| formula | space group | system | functional | remark | top optical phonon [cm⁻¹] | experiment |
|---|---|---|---|---|---|---|
| Al1 Ge1 Pt2 Sr1 | No. 119 | - | DFT-PBEsol | without LO-TO splitting | 282 | - |
| Ge1 Hf1 O7 Si1 Sn1 | No. 1 | -3.6% uniaxial strain along [001] | DFT-PBEsol | without LO-TO splitting | 919 | - |
| SrCaAu2Ga2 | P-3m1 | -1.5% uniaxial strain along [1-100] | SevenNet-0 (machine-learned potential) | without LO-TO splitting | 179 | - |
| C4 Mo1 Ti4 W1 | No. 6 | +0.75% biaxial strain in the (001) plane | DFT-r2SCAN | without LO-TO splitting | 700 | - |
| Al1 Ga1 In2 P4 | No. 156 | - | DFT-PBEsol | without LO-TO splitting | 427 | - |
| IrPdNi2Ge2 | P4mm | - | DFT-PBEsol | without LO-TO splitting | 296 | - |
| O8 Ta2 W1 | No. 8 | on the lattice of V2WO8 | DFT-PBEsol | without LO-TO splitting | 1127 | - |
| Al4 Ge1 Ir5 | No. 123 | - | DFT-PBEsol | doubtful: the k-mesh, or the interpolation on it, may be too coarse; without LO-TO splitting | 432 | - |
| Ge1 Mo1 Si1 | No. 153 | at 6 GPa | PET-OMat-S+D3(BJ) (machine-learned potential) | without LO-TO splitting | 384 | - |
| Al2 In3 P4 Sb1 | No. 44 | - | DFT-r2SCAN | without LO-TO splitting | 410 | - |
| As2 Cd1 Sn2 | No. 166 | +4.5% shear strain between [11-20] and [1-100] | SevenNet-0 (machine-learned potential) | without LO-TO splitting | 157 | - |
| Au1 Co2 Fe2 Ti1 | No. 44 | - | EAM (force field) | without LO-TO splitting | 419 | - |
| AlSeCl7 | P1 | at 4 GPa | r2SCAN+D3(BJ) | without LO-TO splitting | 559 | - |
| TaAg2Al3 | P4mm | - | DFT-HSE06 | without LO-TO splitting | 298 | - |
| In3 Zr1 | No. 139 | -1.2% biaxial strain in the (001) plane | DFT-PBEsol | without LO-TO splitting | 197 | - |
| Si3CO8 | C2 | - | DFT-PBEsol | without LO-TO splitting | 1195 | - |
| Cd1 Mg1 Te2 | No. 160 | - | MACE-MPA-0 (machine-learned potential) | without LO-TO splitting | 230 | - |
| Ni1 O2 Pd1 | No. 166 | +0.5% biaxial strain in the (0001) plane | DFT-PBEsol | without LO-TO splitting | 624 | - |
| Al3 As4 Ga2 P1 | No. 44 | - | HSE12 | without LO-TO splitting | 434 | - |
| Al2 B1 Ga3 P6 | No. 156 | on the lattice of Ga3Al2BAs6 | PET-OMat-S (machine-learned potential) | without LO-TO splitting | 642 | - |
| Al2 Mg1 Se4 | No. 121 | +1.5% biaxial strain in the (001) plane | DFT-PBEsol | without LO-TO splitting | 401 | - |
| CS2 | Cmce | - | HSE06+D3 | without LO-TO splitting | 1594 | highest zone-centre phonon 1530 cm⁻¹ (ATR infrared) |
| S4 W2 Zn1 | No. 227 | - | DFT-r2SCAN | without LO-TO splitting | 442 | - |
| Ba2 O6 Pb1 Pt2 Sr1 | No. 8 | +1.6% biaxial strain in the (010) plane | DFT-PBEsol | without LO-TO splitting | 622 | - |
| SrPbHf2O6 | Imm2 | - | DFT-PBEsol | without LO-TO splitting | 797 | - |
| Pt7 Sn1 | No. 225 | - | PET-MAD-S 1.6 (machine-learned potential) | without LO-TO splitting | 190 | - |
| Cl1 Sb1 Se1 | No. 12 | +3% biaxial strain in the (100) plane | PET-MAD-S 1.6+D3(BJ) (machine-learned potential) | without LO-TO splitting | 224 | - |
| Cu5 Mg1 | No. 189 | - | SevenNet-l3i5 (machine-learned potential) | without LO-TO splitting | 300 | - |
| ZrNi6Al | P4/mmm | -3% biaxial strain in the (110) plane | DFT-r2SCAN | without LO-TO splitting | 365 | - |
| Ag1 Ba2 Cu1 Sb2 | No. 187 | - | rev-vdW-DF2 | without LO-TO splitting | 160 | - |
| Ga4 P4 S1 Zn1 | No. 160 | - | PET-MAD-S 1.6 (machine-learned potential) | without LO-TO splitting | 384 | - |
| V1 W2 | No. 139 | - | optB88-vdW | without LO-TO splitting | 300 | - |